DFT results

Compound & Space group & System & Functional & Remark & Result & lab value \\
\hline
Ca4PdO6 & R-3c & -3.6% biaxial strain in the (0001) plane, other dimensions held & LAK & - & electron effective mass m* 1.71 m₀ & - \\
PtNiSi2 & Pmn21 & +1.6% biaxial strain in the (100) plane, other dimensions held & DFT-PBE & - & density of states N(E) averaged over approximately E_F ± 0.2 eV 0.317 states/eV per atom; elastic strain energy 7.982 meV per atom; average in-plane stress (tensile positive) 5.374 GPa & - \\
SeICl & R-3 & - & PBE0@PBE & - & calculated minimum direct band gap 2.371 eV & - \\
cubic Si3N4 & - & - & DFT (LDA) & doubtful: it includes the strain energy of another functional's geometry & ΔE_f -1.4 eV per atom & formation enthalpy -776 kJ/mol (powder, oxide melt drop solution calorimetry) \\